Calculated properties

r²SCAN+rVV10 predicts that a Ge substitutional on P (next to 2 Cd and 2 Ta) in TaGaCd₂P₄ (Pmm2) (1 in 16) has a highest spin moment of any atom of 0.125 Bohr magnetons.
HSE06 predicts that a neutral Al-on-Sb antisite (site 2 of 2) in Ga₂Al₂AsPSb₂ (Pm) (32-atom cell) has a highest spin moment of any atom of 0.001 Bohr magnetons.
LDA predicts that an In substitutional on Pb in TiPbO₃ (Pm) (1 in 6) has a highest spin moment of any atom of 0.663 Bohr magnetons.
HSE06 predicts that cattierite (CoS₂) has a highest spin moment of any atom of 1.104 Bohr magnetons. In the lab, it shows an ordered moment of 0.9 μB (pyrite, for Co, 2 K).